Simulation summary

Within PBEsol on HSE06 bands + SOC, Janus SnSSe (uniaxially strained by +3% along [11-20]) is found to have a mean mobility of electrons over crystal directions at 300 K of 100.9 cm²/Vs, an electron mobility parallel to the applied stress at 300 K of 142.6 cm²/Vs, an electron mobility μe at 300 K averaged over directions normal to the stress axis of 80.00 cm²/Vs, a hole mobility at 300 K averaged over x, y and z of 13.99 cm²/Vs, a longitudinal hole mobility μh (along the stress, T = 300 K) of 8.623 cm²/Vs and an average μh normal to the stress axis at 300 K of 16.67 cm²/Vs.

zincblende BeTe was studied in PBEsol on HSE06 bands + SOC, where its mean mobility of electrons over crystal directions at 300 K equals 376.4 cm²/Vs, its mean electron mobility in the plane of strain at 300 K equals 376.4 cm²/Vs, its μn (300 K, normal to strain plane) equals 376.4 cm²/Vs, its hole mobility at 300 K averaged over x, y and z equals 508.9 cm²/Vs, its mean mobility of holes parallel to the strained plane at 300 K equals 508.9 cm²/Vs and its hole mobility perpendicular to the strained plane at 300 K equals 508.9 cm²/Vs. In experiments on it, the hole mobility is 20 cm²/(V s) (zincblende, 298 K).

Within PBEsol on HSE06 bands + SOC, AuAlS2 [R-3m] (-1% (0001) biaxial strain) is found to have a mean mobility of electrons over crystal directions at 300 K of 511.4 cm²/Vs, a mean electron mobility in the plane of strain at 300 K of 552.0 cm²/Vs, a μn (300 K, normal to strain plane) of 430.3 cm²/Vs, a hole mobility at 300 K averaged over x, y and z of 48.44 cm²/Vs, a mean mobility of holes parallel to the strained plane at 300 K of 48.42 cm²/Vs and a hole mobility perpendicular to the strained plane at 300 K of 48.47 cm²/Vs.

GeSi5 [I-4m2] (uniaxially strained by -0.8% along [001]) was studied in PBEsol on HSE06 bands + SOC (remark: doubtful), where its mean mobility of electrons over crystal directions at 300 K equals 1933 cm²/Vs, its electron mobility parallel to the applied stress at 300 K equals 404.4 cm²/Vs, its electron mobility μe at 300 K averaged over directions normal to the stress axis equals 2697 cm²/Vs, its hole mobility at 300 K averaged over x, y and z equals 1571 cm²/Vs, its longitudinal hole mobility μh (along the stress, T = 300 K) equals 1563 cm²/Vs and its average μh normal to the stress axis at 300 K equals 1575 cm²/Vs.

GeO2 [I41/amd] was studied in PBEsol on HSE06 bands + SOC, where its mean mobility of electrons over crystal directions at 300 K equals 405.5 cm²/Vs, its ab-plane electron mobility μe at T = 300 K equals 397.2 cm²/Vs and its electron mobility μe in the c direction at 300 K equals 421.9 cm²/Vs.

Within PBEsol on HSE06 bands + SOC, rock-salt SrSe [Fm-3m] (-1.2% biaxial strain in the (001) plane) is found to have a mean mobility of electrons over crystal directions at 300 K of 53.31 cm²/Vs, a mean electron mobility in the plane of strain at 300 K of 52.61 cm²/Vs and a μn (300 K, normal to strain plane) of 54.71 cm²/Vs.

AgAlS2 [R-3m] (-1% biaxial strain in the (0001) plane) was studied in PBEsol on HSE06 bands + SOC, where its mean mobility of electrons over crystal directions at 300 K equals 197.3 cm²/Vs, its mean electron mobility in the plane of strain at 300 K equals 197.1 cm²/Vs, its μn (300 K, normal to strain plane) equals 197.7 cm²/Vs, its hole mobility at 300 K averaged over x, y and z equals 33.48 cm²/Vs, its mean mobility of holes parallel to the strained plane at 300 K equals 39.13 cm²/Vs and its hole mobility perpendicular to the strained plane at 300 K equals 22.18 cm²/Vs.

Within PBEsol on HSE06 bands + SOC, wurtsalt ZnZrN2 (at 10 GPa) is found to have a mean mobility of electrons over crystal directions at 300 K of 12.27 cm²/Vs, an ab-plane electron mobility μe at T = 300 K of 17.56 cm²/Vs, an electron mobility μe in the c direction at 300 K of 1.685 cm²/Vs, a hole mobility at 300 K averaged over x, y and z of 130.6 cm²/Vs, a basal-plane hole mobility at 300 K of 161.4 cm²/Vs and a mobility of holes in the c direction at 300 K of 69.12 cm²/Vs.

AlBNAs [R3m] was studied in PBEsol on HSE06 bands + SOC, where its mean mobility of electrons over crystal directions at 300 K equals 417.6 cm²/Vs, its ab-plane electron mobility μe at T = 300 K equals 393.4 cm²/Vs, its electron mobility μe in the c direction at 300 K equals 466.1 cm²/Vs, its mean electron mobility in the plane of strain at 300 K equals 429.7 cm²/Vs and its μn (300 K, normal to strain plane) equals 393.4 cm²/Vs.

zinc-blende ZnS [F-43m] (-3% uniaxial strain along [001]) was studied in PBEsol on HSE06 bands + SOC, where its mean mobility of electrons over crystal directions at 300 K equals 451.7 cm²/Vs, its electron mobility parallel to the applied stress at 300 K equals 450.0 cm²/Vs, its electron mobility μe at 300 K averaged over directions normal to the stress axis equals 452.5 cm²/Vs, its hole mobility at 300 K averaged over x, y and z equals 65.41 cm²/Vs, its longitudinal hole mobility μh (along the stress, T = 300 K) equals 83.66 cm²/Vs and its average μh normal to the stress axis at 300 K equals 56.29 cm²/Vs. When unstrained ZnS (F-43m) is measured, the electron mobility is 110 cm²/(V s) (295 K). When unstrained ZnS (β, zincblende, F-43m) is measured, the hole mobility is 10 cm²/(V s).

LiBaAlSb2 [I-4m2] was studied in PBEsol on HSE06 bands + SOC, where its mean mobility of electrons over crystal directions at 300 K equals 89.59 cm²/Vs, its ab-plane electron mobility μe at T = 300 K equals 121.8 cm²/Vs, its electron mobility μe in the c direction at 300 K equals 25.19 cm²/Vs, its hole mobility at 300 K averaged over x, y and z equals 109.8 cm²/Vs, its basal-plane hole mobility at 300 K equals 63.06 cm²/Vs and its mobility of holes in the c direction at 300 K equals 203.4 cm²/Vs.

Within PBEsol on HSE06 bands + SOC, 2H-WSe2 [P63/mmc] (-1% uniaxial strain along [11-20]) (remark: doubtful) is found to have a mean mobility of electrons over crystal directions at 300 K of 227.9 cm²/Vs, an electron mobility parallel to the applied stress at 300 K of 229.1 cm²/Vs and an electron mobility μe at 300 K averaged over directions normal to the stress axis of 227.4 cm²/Vs. In the lab, unstrained WSe2 (P63/mmc) shows an electron mobility of 100 cm²/(V s).

2H-WS2 [P63/mmc] (uniaxially strained by +3% along [11-20]) was studied in PBEsol on HSE06 bands + SOC, where its mean mobility of electrons over crystal directions at 300 K equals 370.0 cm²/Vs, its electron mobility parallel to the applied stress at 300 K equals 512.0 cm²/Vs, its electron mobility μe at 300 K averaged over directions normal to the stress axis equals 299.0 cm²/Vs, its hole mobility at 300 K averaged over x, y and z equals 1129 cm²/Vs, its longitudinal hole mobility μh (along the stress, T = 300 K) equals 1619 cm²/Vs and its average μh normal to the stress axis at 300 K equals 884.6 cm²/Vs.

LiMgTlO3 [Imm2] was studied in PBEsol on HSE06 bands + SOC, where its mean mobility of electrons over crystal directions at 300 K equals 174.5 cm²/Vs.

Within PBEsol on HSE06 bands + SOC, InP (shear strain of +3.6% between the [110] and [001] directions) is found to have a mean mobility of electrons over crystal directions at 300 K of 4010 cm²/Vs and a hole mobility at 300 K averaged over x, y and z of 308.3 cm²/Vs. When InP (cubic, -43m, F-43m) is measured, the electron mobility is 4600 cm²/(V s) (300 K, undoped). When unstrained InP (F-43m) is measured, the hole mobility is 150 cm²/(V s) (low-field).

Within PBEsol on HSE06 bands + SOC, beta-TeO3 is found to have a mean mobility of electrons over crystal directions at 300 K of 100.4 cm²/Vs, an ab-plane electron mobility μe at T = 300 K of 90.57 cm²/Vs, an electron mobility μe in the c direction at 300 K of 120.1 cm²/Vs, a mean electron mobility in the plane of strain at 300 K of 90.57 cm²/Vs and a μn (300 K, normal to strain plane) of 120.1 cm²/Vs.